Computed values

formula  symmetry  system  experimental value  method  result
Au2Cs4Pt  I-42d  -  -  HSEsol  calculated band gap 2.0 eV
Fe4O5  Cmcm  -  -  r2SCAN+U  gain of the lowest order found, collinear or not, over the try's own 0.0 meV per magnetic atom; gain of a non-collinear order with the crystal held 0.0 meV per magnetic atom; gain of a non-collinear order over the lowest collinear one 0.0 meV per magnetic atom; gain of a non-coplanar order over the lowest flat or collinear one 0.0 meV per magnetic atom; lead of the lowest order, collinear or not, over parallel spins 86 meV per magnetic atom; magnetisation with spins free to turn 0.00 T
SbO2  C2  -  SbO2 (orthorhombic, Pna21): density 6.64 g/cm³ (298 K); SbO2 (phase not stated): cohesive energy 4.1853 eV per atom (0 K)  r²SCAN  density 5.54 g/cm³; energy above competing phases 171 meV/atom; cohesive energy 4.07 eV/atom
B4Fe4ThY  P4/mmm  -  -  r²SCAN  calculated band gap 0.0 eV
Mg2FeGaMo2O8  Pmma  -  -  r2SCAN+U  density 5.21 g/cm³
BaO6TiY2  Cmcm  -  -  r²SCAN  formation energy -3.5 eV per atom
CoNi6  P-6m2  double counting: fixed, bands: r2scan, kelvin: 600  -  r2SCAN+DMFT at 600 K with a fixed double counting, paramagnetic  paramagnet's gap by DMFT 0.0 eV; paramagnet's largest lasting local moment along one axis by DMFT 1.46 μB; largest instantaneous local moment along one axis by DMFT 1.81 μB
O2TlZr2  I4/mmm  -  -  r²SCAN  calculated band gap 0.0 eV
CdGeNa2S4  Pc  -  -  HSE  calculated least direct gap 3.57 eV
CoPd2Zr  Cm  -  -  r²SCAN  volume 15 Å³ per atom
ZrO2  Pnma  -  ZrO2 (P21/c): volume 11.88 Å³/atom (diffraction); ZrO2 (baddeleyite, P21/c): formation enthalpy -1100.6 kJ/mol, or -3.8023 eV/atom  the learned potential PET-MAD, at its own relaxed structure and not DFT's  volume in a learned potential, at its own relaxed structure 11.39 Å³ per atom; formation energy in a learned potential, at its own relaxed structures -3.726 eV per atom; energy above rivals in a learned potential, at its own relaxed structures 29 meV per atom
T2-Al2C2Mg  P-3m1  -  -  diffusion Monte Carlo on cohesion (with LDA's fixed nodes)  cohesive energy by diffusion Monte Carlo 4.93 eV per atom